Simulation summary

According to binary-encounter-Bethe (BEB) theory on Hartree-Fock orbitals with an ωB97M-V threshold, gaseous GeO(OH) (name: hydroxooxogermanium) (remark: not checked against measurements; its ionization threshold is unsure) has a total electron-impact ionization cross section at 100 eV of 5.73 Å², a total electron-impact ionization cross section at 200 eV of 4.76 Å², a total electron-impact ionization cross section at 500 eV of 2.90 Å² and a total electron-impact ionization cross section at 1000 eV of 1.78 Å².
According to CCSD(T)//ωB97X-D3(BJ), SbO(OH) → Sb(OH) + O (gas phase) (remark: not checked against measurements) has a bond dissociation energy at 0 K of 4.87 eV.
At the DFT (PBEsol) level, anatase TiO2 with 2 Ga for Ti and 1 O vacancy in 12 formula units (lowest arrangement found, stress-free, space group C2/m, the ideal anatase cell's axes a ≤ b) (remark: the same calculation in PBEsol on the r2SCAN+rVV10 structure missed its lab check) shows an optical permittivity along a of 6.08, an optical permittivity along b of 5.63 and an optical permittivity along c of 5.71.
At the ωB97M-V//ωB97X-D3(BJ) level, gas-phase dissociative attachment (e + TaF3(NH2) → NH2 + TaF3⁻) (remark: not checked against measurements) shows a thermochemical threshold energy at 0 K of 2.97 eV.
At the r²SCAN+rVV10 level, one cobalt atom on an unsupported, defect-free monolayer of 1T-SnS2 (at the energy maximum along the penetration reaction coordinate) shows a deformation energy of the sheet of 3.57 eV.
According to RPBE, CaZn2Al2 (I4/mmm, #139) has a lattice constant a of 4.166 Å and a lattice constant c of 11.5787 Å. Experiment gives it a = 4.127, c = 11.671 Å.
According to r²SCAN+rVV10//rev-vdW-DF2, splitting of CCCHCCC* into co-products CHCCC* and C2* on the (321) face of molybdenum (remark: the same calculation in rev-vdW-DF2 missed its lab check) has an activation barrier from the adsorbed reactant of 0.68 eV.
According to a collision-limit estimate on ωB97M-V//PBE0-D3(BJ), the gas-phase reaction TiCl2(OH)2 → TiCl(OH)2 + Cl (remark: not checked against measurements) has a log10 of an upper bound on the high-pressure rate constant in s⁻¹ (200 °C) of -24.5, a log10 of an upper bound on the high-pressure rate constant in s⁻¹ (300 °C) of -17.2 and a log10 of an upper bound on the high-pressure rate constant in s⁻¹ (400 °C) of -12.2.
At the r2SCAN meta-GGA level, a lithium–carbon defect pair (Li_i–C_Si) in quartz (SiO2) (P3221, #154) (charge +1, C2 symmetry, local vibrational mode: the 2nd highest of 3, in a phonon gap) (remark: its lab check passed, but had no case like this) shows an isotope shift of the harmonic wavenumber (¹³C in place of ¹²C at the defect's C) of -8.0 cm-1.
According to HSE06 hybrid DFT, La3In4Ge (I4/mcm, #140) (r2SCAN-optimized geometry) has a product ρλ of resistivity and mean free path (constant mean free path, along a) of 28.2 ×10⁻¹⁶ Ω m², a product ρλ of resistivity and mean free path (constant mean free path, along c) of 34.0 ×10⁻¹⁶ Ω m² and a product ρλ of resistivity and mean free path (constant mean free path, from the conductivity's mean over directions) of 29.9 ×10⁻¹⁶ Ω m².
At the optB88-vdW//rev-vdW-DF2 level, the (102) surface of RhSi (Pnma) (outer planes as cut: Si/Rh/Rh/Si at depths of 0.0/0.6/1.1/1.7 Å, axes: 5.6 × 3.1 × 6.4 Å) (remark: not checked against measurements) shows a surface energy of 2.47 J/m2.
At the ωB97M-V//ωB97X-D3(BJ) level, the breakup of the free TeBr(NH2)⁻ ion into separated TeBr and NH2⁻ fragments (remark: not checked against measurements) shows a dissociation energy at 0 K of 3.18 eV.
According to one-shot HSE06 on r²SCAN+rVV10 orbitals and geometries, a free-standing (110) slab of tetragonal (P42/nmc) ZrO2 with 6 cation layers (indexing cell 3.6 Å × 3.6 Å × 5.2 Å, NH3 uptake of 1 per 26 Å² per side) (remark: this method missed its lab check; it may have no barrier to the lower form; sensitive to the arrangement of H; only metastable; the k-mesh can miss a band edge) has an ionisation energy (from the bulk band edge, face with the higher vacuum level) of 7.44 eV and an ionisation energy (from the bulk band edge, face with the lower vacuum level) of 7.39 eV.
According to HSE06 ΔSCF on r²SCAN+rVV10 geometries, a surface Si atom (bonded to 4 N; 3.4 Å below the surface's top heavy atom) of amorphous Si2N2O with 1.7 NH2, 3.4 OH and 3.4 NH per nm² (remark: its lab check passed, but had no case like this; one small patch, and a learned potential made the glass; the surface is metastable, as it has a lower form) has a core-level Si 2p3/2 binding energy (from the vacuum level, calibrated to one measured line) of 106.92 eV and a core-level Si 2p3/2 binding-energy shift (relative to the substrate's own line) of 0.22 eV.
According to LAK on r²SCAN geometries, tin-doped 4H-SiC (P6_3mc) containing 1.3×10²¹ cm⁻³ of substitutional Sn_C (2.78% of that sublattice) (r2SCAN cell dimensions of the dopant-free crystal, periodic neutral dopants, h site 4-fold coordinated by Si, local point group 3m, spin-orbit effects excluded) (remark: not checked against measurements; another form is close in energy, and other methods may prefer it; the valence band edge is ill-defined) has a theoretical mean energy of the lowest impurity band in the gap (above the valence band edge) of 0.42 eV, a theoretical bottom of the lowest impurity band in the gap (above the valence band edge) of 0.19 eV, a theoretical top of the lowest impurity band in the gap (above the valence band edge) of 0.53 eV, a filling of the lowest impurity band in the gap of 100 %, a share on Sn of the lowest impurity band in the gap of 35 % and a share on Sn's neighbors of the lowest impurity band in the gap of 23 %.
According to CCSD(T)//ωB97X-D3(BJ), dissociative electron ionisation of an isolated NCO molecule giving neutral CN, O⁺ and 2 outgoing electrons (parent molecule: the neutral radical of the isocyanato ligand) (remark: not checked against measurements) has a thermochemical threshold energy at 0 K of 19.19 eV.
At the LAK on r²SCAN geometries level, an O atom (neighbours Ga at 1.79 Å (which has 3 O), In at 2.08 Å (6 O), Zn at 2.30 Å (5 O); 3.08 Å from the defect) at an O vacancy (charge +1; the missing O was bonded to 2 In, 1 Ga and 1 Zn; nearest metals Ga at 1.6 Å, Zn at 2.0 Å, In at 2.1 Å, In at 2.5 Å and Zn at 3.3 Å) in a-InGaZnO4 (cooling rate 3 K/ps) (remark: a learned potential made the glass; this form is never the stable one in HSE06) shows a net s spin on the atom (in its PAW sphere) of 0.002 electrons and a net p spin on the atom (in its PAW sphere) of 0.072 electrons.
According to r²SCAN+rVV10//rev-vdW-DF2, the reaction Ru(chd)(CO)* → Ru(CO)* + chd* on Al-terminated RuAl(100) (chd: 1,3-cyclohexadiene) (remark: this method puts whole depositions too far uphill) has a reaction energy (each species adsorbed separately) of 1.11 eV.
At the PBE0-D3(BJ)//ωB97X-D3(BJ) level, the gas-phase dissociative electron attachment e⁻ + Mg(vinyl)Cl → MgCl⁻ + C2H3 (remark: not checked against measurements) shows a thermochemical threshold energy at 0 K of 1.36 eV.
According to RPBE//rev-vdW-DF2, SiIOCH(CH2N(CH3)2)(CH3)* → SiI* + dmap* on the Ni/Si-terminated NiSi(111) surface (dmap: 1-dimethylamino-2-propoxide) (remark: not checked against measurements) has a reaction energy (each species adsorbed separately) of -1.00 eV.
At the r2SCAN meta-GGA level, Ce-doped antipolar orthorhombic Pbca Hf0.5Zr0.5O2 with 6.25% of the cation sites occupied by Ce (in-plane cell vectors of the polar phase's (111) plane scaled by +2% biaxial strain, own orientation of lowest energy, one special quasi-random Hf15Zr15Ce2O64 cell) (remark: not checked against measurements) shows an energy relative to the polar Pca21 film of -1.9 meV per formula unit.
According to RPBE//rev-vdW-DF2, the reaction Ru(dmbd)* → Ru* + dmbd* on Ru/Si-terminated CsCl-type RuSi(110) (dmbd: 2,3-dimethylbutadiene) (remark: this method puts whole depositions too far uphill) has a reaction energy (each species adsorbed separately) of 1.52 eV.
At the r2SCAN meta-GGA level, an In atom (with a share of the trapped electrons; neighbours O at 2.11, 2.23, 2.25 and 2.27 Å; nearest metal In at 2.83 Å; 3.62 Å from the defect) at interstitial H (charge -1; as a hydroxyl; nearest metals Ga at 2.4 Å, In at 2.8 Å, In at 3.0 Å, In at 3.1 Å and In at 3.1 Å) in amorphous multicomponent oxide with In, Ga and Zn cations in a mole ratio of 10:1:1 (remark: a learned potential made the glass; metals trap two of the electrons, and in HSE06 such forms are almost never as stable as charge +1; includes a lasting rearrangement of the glass) shows a gain of s electrons in the atom's sphere (relative to the same atom without the defect) of 0.11.
According to binary-encounter-Bethe (BEB) theory on Hartree-Fock orbitals with an ωB97M-V threshold, gaseous RhOCl (name: chlorooxorhodium) (remark: not checked against measurements; its ionization threshold is unsure; Hartree-Fock's electronic state may differ from DFT's) has a total electron-impact ionization cross section at 100 eV of 9.09 Å², a total electron-impact ionization cross section at 200 eV of 7.53 Å², a total electron-impact ionization cross section at 500 eV of 4.60 Å² and a total electron-impact ionization cross section at 1000 eV of 2.84 Å².